Simulation summary

formula	space group	functional	V/N [A^3/atom]	lab value
thallium mercury chloride (TlHgCl3)	#62	r2SCAN meta-GGA	28.3	-
Ti4O7	P-1	B3LYP	10.9	volume 10.60 Å³/atom (diffraction)
Na3MoO4Cl	#129	rVV10	16.5	volume 16.66 Å³/atom (296 K, diffraction)
cubic BaSnO3	-	r2SCAN meta-GGA	14.1	volume 13.87 Å³/atom (diffraction)
Ca3ZrSi2O9	P21/c	r²SCAN+D3	12.9	volume 13.05 Å³/atom (diffraction)
rocksalt CeS	-	r2SCAN meta-GGA	24.4	volume 24.11 Å³/atom (diffraction)
hexagonal perovskite Ba5Nb4O15	-	rev-vdW-DF2	14.3	volume 14.28 Å³/atom (298 K, diffraction)
barium bismuth iron sulfide (Ba2BiFeS5)	#62	r2SCAN meta-GGA	27.2	volume 26.52 Å³/atom (293 K, diffraction)
Pb4(BO3)2(SO4)	#14	DFT (PBEsol)	14.6	volume 14.55 Å³/atom (294 K, diffraction)
åkermanite (Ca2MgSi2O7)	-	r²SCAN0	12.6	volume 12.81 Å³/atom (diffraction)
hübnerite (MnWO4)	-	PBE0	11.6	volume 11.50 Å³/atom (diffraction)
antifluorite Na2O	-	BLYP	14.7	volume 14.25 Å³/atom (diffraction)
Yb	#225	r2SCAN meta-GGA	34.9	Yb (P63/mmc): volume 41.63 Å³/atom (diffraction)
CsYCdSe3	Cmcm	RPBE	35.1	volume 30.91 Å³/atom (153 K, diffraction)
rocksalt NaBr	#225	r²SCANh	26.3	volume 26.64 Å³/atom (diffraction)
wurtzite ZnS	-	DFT (PBE)	20.2	volume 19.81 Å³/atom (diffraction)